DFT results

Formula & Symmetry & System & Functional & Remark & Result & experiment \\
\hline
SnGeS4 & - & two-dimensional (2D) nanosheet & DFT (r2SCAN) & - & CBM depth below vacuum 5.61 eV & - \\
rock-salt SrTe & Fm-3m & -1% uniaxial strain along [111] & DFT (r2SCAN) & - & E(ε) − E(0) 0.675 meV per atom; uniaxial stress (+ tensile, − compressive) -0.418 GPa & - \\
CuSn3O4 & No. 99 & (100) biaxial strain, ε_∥ = +4.5%, ε_⊥ = 0 & rev-vdW-DF2 & - & avg. NN distance r_NN 2.151 Å; shortest Cu–neighbor distance in the first coordination shell 1.953 Å; longest Cu–X distance (X = first-shell neighbor) 2.028 Å & - \\
LaTi2BiO6 & No. 155 & - & DFT (PBEsol) & - & cell parameter a 5.649 Å; lattice constant c 13.02 Å; mass density 7.472 g/cm³; avg. NN distance r_NN 2.080 Å & - \\
Ag5Cl3I2 & Immm & +1% biaxial strain in the (001) plane & GFN1-xTB (tight binding) & - & electron band mass 0.54 mₑ & - \\
Fe2Co3Au3 & No. 47 & - & EAM (force field) & - & lowest optical-branch frequency at the BZ center (negative for an imaginary mode) 79.40 cm-1 & - \\
Ge2SSe & No. 166 & - & DFT (PBEsol) & without LO-TO splitting & top zone-centre optical mode 199 cm-1 & - \\
MgZnSe2 & No. 65 & - & DFT (PBE) & - & enthalpy of formation -0.94 eV per atom & - \\
Hg5S4Se & Cm & - & DFT (r2SCAN) & - & mean bond length between the Hg site and its 4 nearest neighbours 2.594 Å & - \\
TaVSe5 & No. 6 & - & optB88-vdW & doubtful: the gap is so narrow that the bands may be inverted & electron band mass 1.40 mₑ & - \\
ThRu2 & Fd-3m & - & DFT (LDA) & - & mean atomic volume 17.8 Å³/atom & volume 18.67 Å³/atom (diffraction) \\
SnO2 (tin(IV) oxide) & No. 87 & ε_[001] = +1.6%, uniaxial & DFT (PBE) & - & cell parameter a 10.76 Å; lattice constant c 3.285 Å; mass density 5.266 g/cm³; avg. NN distance r_NN 2.085 Å; shortest Sn–neighbor distance in the first coordination shell 2.068 Å; longest Sn–X distance (X = first-shell neighbor) 2.130 Å & unstrained SnO2 (cassiterite, P42/mnm): density 6.99 g/cm³ (pure material) \\
MgZn3O4 & No. 25 & (001) biaxial strain, ε_∥ = +1.5%, ε_⊥ = 0 & DFT (PBE) & - & electron band mass 0.19 mₑ & - \\
ZrSiSe (zirconium silicon selenide) & No. 129 & - & DFT (PBE) & - & calculated bandgap energy 0.00 eV & - \\
SrCaZr2O6 & No. 123 & - & optB88-vdW & doubtful & directionally averaged hole effective mass (harmonic mean) 1.297 mₑ & - \\
NdOBr (neodymium oxide bromide) & No. 67 & ε_[100] = -0.75%, uniaxial & MACE-MPA-0 (machine-learned potential) & - & E(ε) − E(0) 0.380 meV per atom; uniaxial stress (+ tensile, − compressive) -0.772 GPa & - \\
PdNi3Ge4 & No. 6 & - & DFT (LDA) & - & calculated bandgap energy 0.00 eV & - \\
InAl2BP4 & No. 156 & ε_[0001] = +0.75%, uniaxial & PET-OMAD-S (machine-learned potential) & - & E(ε) − E(0) 0.627 meV per atom; uniaxial stress (+ tensile, − compressive) 1.372 GPa & - \\
ErTaC2 & No. 166 & - & DFT (r2SCAN) & - & enthalpy of formation -0.62 eV per atom & - \\
AuNiPdSn & No. 156 & biaxially strained by -2.4% in the (11-20) plane & DFT (r2SCAN) & - & electronic density of states near the Fermi level (within about 0.2 eV) 0.470 states/eV per atom; average v_F 5.120 10⁵ m/s & - \\
Hf4TiCN4 & No. 160 & biaxially strained by -4.5% in the (0001) plane & DFT (PBEsol) & - & electronic density of states near the Fermi level (within about 0.2 eV) 0.276 states/eV per atom; E(ε) − E(0) 78.59 meV per atom; ⟨σ_∥⟩ (tension positive) -26.66 GPa & - \\
cubic CsPbCl3 & Pm-3m & at 2 GPa & DFT (PBE) & - & cell parameter a 5.583 Å; mass density 4.261 g/cm³; avg. NN distance r_NN 3.023 Å; mean bond length between the Cl site and its 2 nearest neighbours 2.791 Å & CsPbCl3 (cubic perovskite, Pm-3m) at ambient pressure: density 4.168 g/cm³ (323 K, X-ray density); CsPbCl3 (perovskite, Pm-3m) at ambient pressure: a = 5.605 Å (high-temperature form, above 47 C) \\
Hf2ZrGeSi2N8 & C2 & +2% uniaxial strain along [010] & DFT (PBEsol) & doubtful & directionally averaged hole effective mass (harmonic mean) 1.901 mₑ & - \\
ZnCd3O4 & No. 221 & - & DFT (PBE) & - & N(E_F) 0.053 states/eV per atom & - \\
Ba2RuTaO6 & No. 123 & - & DFT (PBEsol) & - & mean atomic volume 13.2 Å³/atom & - \\
AuAlO2 & No. 123 & - & rVV10 & - & mean atomic volume 13.2 Å³/atom & - \\
AgGaSeTe & No. 69 & - & DFT (PBEsol) & - & electronic density of states near the Fermi level (within about 0.2 eV) 0.057 states/eV per atom & - \\
SrHfRu4Si4 & No. 12 & biaxially strained by -0.8% in the (010) plane & PET-MAD-S 1.6 (machine-learned potential) & - & E(ε) − E(0) 1.823 meV per atom; ⟨σ_∥⟩ (tension positive) -2.137 GPa & - \\
GeSi2N4 & No. 6 & - & GFN1-xTB (tight binding) & - & mean atomic volume 11.8 Å³/atom & - \\
rock-salt CsBr & Fm-3m & -3% biaxial strain in the (001) plane & PBEsol+D3(BJ) & - & mean atomic volume 41.2 Å³/atom & - \\
AuInI4 & No. 166 & - & DFT (LDA) & doubtful: it includes the strain energy of another functional's geometry & enthalpy of formation -0.61 eV per atom & - \\
Gd3Si2S8Br & No. 15 & - & PBE+U & - & maximum spin magnetic moment on a single atom 6.870 Bohr magnetons & - \\